compound; symmetry; system; theory; volume [Å³ per atom]; measured
cesium lithium cadmium oxide CsLiCdO₂; C2/m; -; MACE-MPA-0 (machine-learned potential); 18.1; -
MgAgSe₂O₆; C2/m; uniaxial strain ε = -1.2% along [100]; SevenNet-l3i5 (machine-learned potential); 15.7; -
NiAs-type AlAs; P63/mmc; -1.2% biaxial strain in the (0001) plane; optB88-vdW; 18.9; unstrained AlAs (F-43m): volume = 22.67 Å³/atom (diffraction)
Ta₄SiC; P2/m; -; r²SCAN+SOC; 15.8; -
AgCl; P63/mmc; -; HISS; 21.7; AgCl (Fm-3m): volume = 21.33 Å³/atom (diffraction)
calcium magnesium titanium oxide CaMgTi₄O₈; Amm2; -; SOGGA11; 10.5; -
Cd5Se3Te2; Imm2; -; PET-OMAD-S (machine-learned potential); 30.4; -
Mo-Zn compound MoZn₃; P4/mmm; -; vdW-DF3-opt2; 14.2; -